First-principles data

With HSE12s, we obtain for the InBi₃Se₆ (1 1 0) surface (Cmc2₁) (film thickness 8.9 Å) an electron affinity of 4.22 eV.
With GAM, we obtain for the LuYO₃ (0001) surface (R3̄) (film thickness 9.9 Å) an electron affinity of 1.21 eV.
With HISS, we obtain for a 2D sheet of InSb₃STe₅ (Cm) (3 monolayers) (remark: doubtful) an electron affinity of 4.87 eV.
Calculations on a neutral Ti-on-Zr antisite in a sheet of ZrTiI4 (36-atom cell) with r2SCAN yield an electron affinity of 4.02 eV.
With WC, we obtain for the HfRb₂Cl₆ (0001) surface (R3̄) (film thickness 11.6 Å) an electron affinity of 2.79 eV.
Calculations on a sheet of MoTe2 (P-6m2) (1 layer) with HSE12 yield an electron affinity of 3.65 eV. Experimentally, MoTe2 (P63/mmc) has an electron affinity of 4.14 eV (film, 5.6 nm, UPS valence edge combined with the Tauc gap).
Calculations on a sheet of Sb2S2Te (R-3m) (3 layers) with r2SCAN+D3(BJ) yield an electron affinity of 4.89 eV.
Calculations on the NbTlNa₂O₄ (1 0 0) surface (I4̄2m) (film thickness 11.8 Å) with HSE06 yield an electron affinity of 3.05 eV.
Calculations on the BiCaO₂Cl (0 1 0) surface (P2₁/m) (film thickness 8.2 Å) with r2SCAN yield an electron affinity of 2.45 eV.
With r2SCAN+D3(BJ)-ATM, we obtain for the InSnAuSe₃ (0 1 0) surface (Cmcm) (film thickness 13.9 Å) an electron affinity of 3.94 eV.
Calculations on a Pb atom occupying a Sc lattice site in a sheet of ScPS₄ (substitution level 1/6) with HSEsol yield an electron affinity of 6.22 eV.
Calculations on a 2D sheet of ordered MoSe₁.₅Te₀.₅ with HSE12s (remark: doubtful) yield an electron affinity of 4.10 eV.